Calculations on Ti₂ZrSe₆ (C2/m, monoclinic) (biaxial ε∥ = +2%, (001) plane) with rev-vdW-DF2 yield a cell volume per atom of 24 A^3/atom.
With DFT (r2SCAN), we obtain for fcc gold (+1.2% [110] uniaxial strain) an average DOS within approximately ±0.2 eV of the Fermi level of 0.271 states/eV per atom and an average vF of 14.24 10⁵ m/s.
Calculations on MgCdS₂ (I4̄2d, tetragonal) (in the PbMgS₂ lattice) with hybrid DFT (HSE06) yield a mean nearest-neighbour distance of 2.624 Å and a mean bond length between the Cd site and its 4 nearest neighbours of 2.691 Å.
With DFT (r2SCAN), we obtain for NiNb₇ (R3̄m, rhombohedral) (+1% [112̄0] uniaxial strain) a lattice constant a of 9.249 Å, a length of lattice vector c of 11.05 Å, a theoretical density of 8.574 g/cc, a mean nearest-neighbour distance of 2.738 Å, a min. Nb–1NN distance of 2.670 Å and a d_max from Nb to its first coordination shell of 3.283 Å.
With DFT (r2SCAN), we obtain for CdCoFe₁₄ (Cmmm, orthorhombic) (+2.4% biaxial (001) strain at constant perpendicular cell length) a mean nearest-neighbour distance of 2.482 Å, a min. Fe–1NN distance of 2.409 Å and a d_max from Fe to its first coordination shell of 3.161 Å.
Calculations on Al₃Ni₂Co₃Ti₂ (P4mm, tetragonal) (+3% [100] uniaxial strain) with CHGNet 0.3.0 (machine-learned potential) yield an energy relative to the unstrained structure of 1.562 meV atom⁻¹ and a stress along the uniaxial loading direction (positive for tension) of 1.518 GPa.
Calculations on NiFe₅Cr₂ (I4/mmm, tetragonal) with DFT (r2SCAN) (remark: doubtful) yield a formation energy of 0.1 eV per atom.
With PET-OMat-S (machine-learned potential), we obtain for AcLi₂NaP₂ (P3̄m1, trigonal) a stiffness matrix element C44 of 43.93 GPa, a Voigt-Reuss-Hill Poisson ratio ν_VRH of 0.178, a polycrystalline longitudinal sound velocity of 4.801 km/s, a vt (polycrystal) of 3.005 km/s and an elastic Debye temperature θD of 361.0 K.
Calculations on Bi₄Se₇S (Cm, monoclinic) (-2.4% [010] uniaxial strain) with r2SCAN+rVV10 yield an electron band mass of 0.24 mₑ.
With DFT (PBEsol), we obtain for NaRuBi2O6 (R3) a cell volume per atom of 14 A^3/atom.
With DFT (r2SCAN), we obtain for Fe₆PtPd (P6̄m2, hexagonal) a magnetization M of 2.3 μ_B/atom.
With PET-OMat-S+D3(BJ) (machine-learned potential), we obtain for MgBe₄Te₅ (I4̄m2, tetragonal) a formation energy of -0.4 eV per atom.
Calculations on LaCoNiGa5 (C2/c) with DFT (r2SCAN) yield an average DOS within approximately ±0.4 eV of the Fermi level of 0.388 states/eV per atom and a ΔE vs. Imm2 order of -1.065 meV atom⁻¹.
With DFT (r2SCAN), we obtain for Zn₂AuCdY₄ (Pmm2, orthorhombic) (biaxial ε∥ = +0.75%, (100) plane) a cell volume per atom of 24 A^3/atom.
With GLLB-SC, we obtain for demicheleite-(Br) (bismuth sulfobromide) a hole conductivity effective mass (directional harmonic mean) of 0.922 mₑ.
Calculations on PtHfCa₄O₈ (P2/m, monoclinic) (biaxial ε∥ = -4.5%, (010) plane) with DFT (PBEsol) yield a median optical transition energy of 7.503 eV, an energy relative to the unstrained structure of 47.11 meV atom⁻¹ and an average of the two in-plane principal stresses (tension taken as positive) of -13.61 GPa.
Calculations on Ag₁₀TiHf (I4/mmm, tetragonal) (-0.5% [001] uniaxial strain) with BEEF-vdW yield an average DOS within approximately ±0.4 eV of the Fermi level of 0.581 states/eV per atom.
Calculations on HfFe4Al8 (I4/mmm) (at 10 GPa) with DFT-LDA yield a cell volume per atom of 13 A^3/atom.
In the lab, unstrained AgAlO2 (P63/mmc) shows a volume of 11.09 Å³/atom (diffraction). With hybrid DFT (HSE06), we obtain for 3R-silver aluminate (-1.5% [112̄0] uniaxial strain) a cell volume per atom of 11 A^3/atom.
Experimentally, YbBr2 (Pnnm) has a = 6.63, b = 6.93, c = 4.37 Å (diffraction, on the paper's own axes). Calculations on ytterbium(II) bromide (Pnnm, orthorhombic) with hybrid DFT (HSE06) yield a length of lattice vector c of 4.317 Å and a theoretical density of 5.651 g/cc.
With DFT (PBEsol), we obtain for RhIrCr₂Hf₄ (P4/mmm, tetragonal) an average DOS within approximately ±0.2 eV of the Fermi level of 0.772 states/eV per atom, a spin polarisation near the Fermi level of -39.64 % and a maximum site-projected spin moment of 0.990 Bohr magnetons.
Calculations on LuGa3C3 (Cc) with DFT (PBEsol) yield a cell volume per atom of 13 A^3/atom.
With DFT (r2SCAN), we obtain for GaTiCl₆ (R3̄, rhombohedral) a stiffness matrix element C33 of 84.50 GPa, a stiffness matrix element C44 of 34.34 GPa, a Voigt-Reuss-Hill Poisson ratio ν_VRH of 0.175, a polycrystalline longitudinal sound velocity of 4.750 km/s, a vt (polycrystal) of 2.980 km/s and an elastic Debye temperature θD of 348.6 K.
Calculations on Sc₄CSeS₂ (P1̄, triclinic) (biaxial ε∥ = +1.2%, (001) plane) with DFT (PBEsol) yield a cell volume per atom of 17 A^3/atom.